the sodium bismuth sulfide(11-20) surface (space group R-3m) (6.0 Å slab) was studied in DFT-r2SCAN, where its computed smallest direct gap equals 0.660 eV. When NaBiS2 (alloy, Fm-3m) is measured, the band gap is 1.4 eV (nanostructure, optical absorption).

chalcopyrite magnesium silicon arsenide (space group I-42d) was studied in DFT (LDA), where its computed smallest direct gap equals 1.049 eV. Measurements on it find an optical gap of 1.83 eV (at an unstated temperature).

Within DFT-HSE06, the 4H-germanium(10-10) surface (H-passivated thin film, t = 13.9 Å) is found to have a computed smallest direct gap of 1.247 eV.

Within DFT-PBEsol, ordered AgCl0.5Br0.5 (space group R-3m) is found to have a computed smallest direct gap of 0.551 eV.

Within HSE06@PBE, the zinc-blende tin carbide(110) surface (H-passivated thin film, t = 10.7 Å) is found to have a computed smallest direct gap of 2.481 eV.

barium hafnium sulfide (space group P3m1) was studied in PBE0@PBE, where its computed smallest direct gap equals 3.289 eV.

A 2D slab of 3R-molybdenum diselenide (3 monolayers) was studied in rev-vdW-DF2, where its computed smallest direct gap equals 1.385 eV. When bulk MoSe2 (P63/mmc) is measured, the smallest direct gap is 1.54 eV (spectroscopic ellipsometry).

Within DFT-r2SCAN, lutetium oxyfluoride (space group R-3m) is found to have a computed smallest direct gap of 5.689 eV.

Within revPBE, the (11-20) surface of Pb2SSe (space group R-3m) (8.5 Å film) is found to have a computed smallest direct gap of 1.286 eV. When bulk PbS0.5Se0.5 (alloy, Fm-3m) is measured, the band gap is 0.33 eV (300 K).

the GaBP2(11-20) surface (space group P3m1) (8.8 Å slab) was studied in HSE06@PBE, where its computed smallest direct gap equals 1.742 eV.

Within HSE06@PBE, the In2AlAsSb2(010) surface (space group Imm2) (6.6 Å slab) is found to have a computed smallest direct gap of 1.097 eV.

Within DFT-HSE06, the ordered AlP0.5As0.5(11-20) surface (space group R3m) (5.9 Å slab) is found to have a computed smallest direct gap of 0.940 eV.

Within PBE0@PBE, Cd2SeTe (space group P3m1) is found to have a computed smallest direct gap of 1.544 eV.

Within DFT-r2SCAN, Pb3STe2 (space group I4/mmm) is found to have a computed smallest direct gap of 0.454 eV.

Within DFT-HSE06, a 2D slab of HfPt3S3Se5 (space group Pm) (1 ML) is found to have a computed smallest direct gap of 1.671 eV.

Within DFT-PBE, the HfPtGe2(100) surface (space group Pmn2_1) (3.8 Å slab) (remark: doubtful: the gap is so narrow that the bands may be crossed or inverted) is found to have a computed smallest direct gap of 0.116 eV.